DFT results

[DFT-HSE06] Nb2V2CN3 (P2/m): density of electronic states g(E) within roughly 0.2 eV on either side of the Fermi level = 0.336 states/eV per atom
[BLYP] TaTi2N3 (Amm2): density of electronic states g(E) within roughly 0.2 eV on either side of the Fermi level = 0.684 states/eV per atom
[DFT-r2SCAN] W2Nb2C3 (R3m): density of electronic states g(E) within roughly 0.2 eV on either side of the Fermi level = 0.415 states/eV per atom
[MS-B86bl] SnAuSb (F-43m) (remark: doubtful): density of electronic states g(E) within roughly 0.2 eV on either side of the Fermi level = 0.342 states/eV per atom
[BEEF-vdW] YLuMg (I4mm), on the lattice of MgLaY (remark: doubtful: the average over energy may be far from the value at the Fermi level itself, and can even change the other way): density of electronic states g(E) within roughly 0.2 eV on either side of the Fermi level = 1.657 states/eV per atom
[HISS] TaPt2Al (P4/mmm): density of electronic states g(E) within roughly 0.2 eV on either side of the Fermi level = 0.467 states/eV per atom, avg. Fermi velocity vF = 6.051 10⁵ m/s, elastic stiffness c11 = 163.6 GPa, elastic stiffness c12 = 308.9 GPa, elastic stiffness c13 = 248.0 GPa, elastic stiffness c33 = 267.1 GPa
[DFT (LDA)] LaPtNiSi (R3m): density of electronic states g(E) within roughly 0.2 eV on either side of the Fermi level = 0.488 states/eV per atom, avg. Fermi velocity vF = 5.464 10⁵ m/s
[DFT-r2SCAN] Al2Cu3Co (Cmmm): density of electronic states g(E) within roughly 0.2 eV on either side of the Fermi level = 0.588 states/eV per atom
[DFT-r2SCAN] Ga3Cd (P4/mmm): density of electronic states g(E) within roughly 0.2 eV on either side of the Fermi level = 0.332 states/eV per atom, avg. Fermi velocity vF = 14.26 10⁵ m/s
[DFT-PBEsol] Au2MgZnAs2 (P-4m2): density of electronic states g(E) within roughly 0.2 eV on either side of the Fermi level = 0.217 states/eV per atom
[DFT (LDA)] GaNb4GeC2 (P-6m2): density of electronic states g(E) within roughly 0.2 eV on either side of the Fermi level = 0.401 states/eV per atom
[HISS] Zn3Pd2Mg (P6/mmm): density of electronic states g(E) within roughly 0.2 eV on either side of the Fermi level = 0.297 states/eV per atom
[AM05] Au2Mn (Immm), on the lattice of MnPt2: density of electronic states g(E) within roughly 0.2 eV on either side of the Fermi level = 0.482 states/eV per atom, avg. Fermi velocity vF = 5.778 10⁵ m/s, degree of spin polarisation around EF = -40.38 %, max. atomic spin moment ms = 3.619 μ_B [expt.: unstrained Au2Mn (CaC2 type, I4/mmm): ordered moment 3 μB (for Mn)]
[PBEsol+SOC] Mn2SrAs2 (P-3m1) (remark: not the ground state): density of electronic states g(E) within roughly 0.2 eV on either side of the Fermi level = 0.743 states/eV per atom, max. atomic spin moment ms = 2.346 μ_B, maximum absolute site-resolved orbital moment m_orb = 0.020 μ_B [expt.: Mn2SrAs2 (trigonal CaAl2Si2-type, P-3m1): ordered moment 3.6 μB (for Mn, neutron diffraction)]
[DFT-HSE06] AlHfNb (Imma): density of electronic states g(E) within roughly 0.2 eV on either side of the Fermi level = 0.742 states/eV per atom
[DFT-r2SCAN] VW4N5 (P-6m2): density of electronic states g(E) within roughly 0.2 eV on either side of the Fermi level = 0.443 states/eV per atom
[LDA (VWN)] Ga5FeHf (P4/mmm): density of electronic states g(E) within roughly 0.2 eV on either side of the Fermi level = 0.385 states/eV per atom
[SCAN+rVV10] TiHf3CN3 (Pmmm): density of electronic states g(E) within roughly 0.2 eV on either side of the Fermi level = 0.344 states/eV per atom
[DFT-r2SCAN] Ga2PtRhTi2 (P-6m2), +0.8% biaxial strain in the (0001) plane: density of electronic states g(E) within roughly 0.2 eV on either side of the Fermi level = 0.548 states/eV per atom, strain energy Es = 2.167 meV/atom, average in-plane normal stress (+ tensile, − compressive) = 2.814 GPa
[DFT (LDA)] NiNb3 (Pm-3n): density of electronic states g(E) within roughly 0.2 eV on either side of the Fermi level = 1.152 states/eV per atom
[DFT-r2SCAN] Cd2AgSc (Fm-3m), on the lattice of ScAgZn2: density of electronic states g(E) within roughly 0.2 eV on either side of the Fermi level = 0.336 states/eV per atom, avg. Fermi velocity vF = 6.376 10⁵ m/s
[rMS-RPBEl] VIr (P4/mmm), on the lattice of VNi: density of electronic states g(E) within roughly 0.2 eV on either side of the Fermi level = 0.888 states/eV per atom, avg. Fermi velocity vF = 5.812 10⁵ m/s
[DFT-PBEsol] Ta2Cr2C3 (C2/m): density of electronic states g(E) within roughly 0.2 eV on either side of the Fermi level = 0.476 states/eV per atom, arithmetic mean of the Voigt and Reuss shear moduli = 172.9 GPa, VRH-averaged elastic modulus E = 427.1 GPa, VRH Poisson's ratio = 0.235, longitudinal wave velocity of the polycrystalline aggregate = 6.683 km s⁻¹, speed of sound (shear waves, polycrystal) = 3.933 km s⁻¹
[DFT-PBEsol] Ca2MgCo2 (Immm), on the lattice of Ca2MgRh2: density of electronic states g(E) within roughly 0.2 eV on either side of the Fermi level = 1.002 states/eV per atom, degree of spin polarisation around EF = -59.11 %, max. atomic spin moment ms = 0.915 μ_B
[WC] AlSc2N (P6_3/mmc): density of electronic states g(E) within roughly 0.2 eV on either side of the Fermi level = 0.571 states/eV per atom
[DFT-HSE06] IrNiRu2Sr2As4 (C222), -3.6% biaxial strain in the (010) plane: density of electronic states g(E) within roughly 0.2 eV on either side of the Fermi level = 0.297 states/eV per atom, strain energy Es = 32.07 meV/atom, average in-plane normal stress (+ tensile, − compressive) = -7.788 GPa
[DFT-r2SCAN] CuO (P4_2/mmc), on the lattice of AgO: density of electronic states g(E) within roughly 0.2 eV on either side of the Fermi level = 0.614 states/eV per atom, avg. Fermi velocity vF = 2.777 10⁵ m/s
[SCAN] NiAs-type AlAs: density of electronic states g(E) within roughly 0.2 eV on either side of the Fermi level = 0.156 states/eV per atom, avg. Fermi velocity vF = 7.397 10⁵ m/s
[DFT-r2SCAN] Zn2Cu2MgSr (P-3m1): density of electronic states g(E) within roughly 0.2 eV on either side of the Fermi level = 0.444 states/eV per atom, directionally averaged bare plasma frequency = 5.970 eV, ab-plane unscreened plasma frequency = 6.880 eV, Drude plasma energy ħω_p along the c axis = 3.502 eV, direction-averaged resistivity scaling figure of merit (ρ0λ) = 12.03 10⁻¹⁶ Ω m², in-plane ρλ product = 9.401 10⁻¹⁶ Ω m²
[DFT-r2SCAN] Ir4TiSc3 (P4/mmm): density of electronic states g(E) within roughly 0.2 eV on either side of the Fermi level = 0.401 states/eV per atom
[DFT-HSE06] Pd3NbMg2 (P4/mmm), +2% biaxial strain in the (100) plane: density of electronic states g(E) within roughly 0.2 eV on either side of the Fermi level = 0.364 states/eV per atom, average in-plane normal stress (+ tensile, − compressive) = 3.933 GPa
[DFT-HSE06] Pt2TiScCa (I-4m2): density of electronic states g(E) within roughly 0.2 eV on either side of the Fermi level = 0.700 states/eV per atom, arithmetic mean of the Voigt and Reuss shear moduli = 26.98 GPa, VRH-averaged elastic modulus E = 74.64 GPa, elastic stiffness c11 = 127.2 GPa, elastic stiffness c12 = 100.4 GPa, elastic stiffness c13 = 89.37 GPa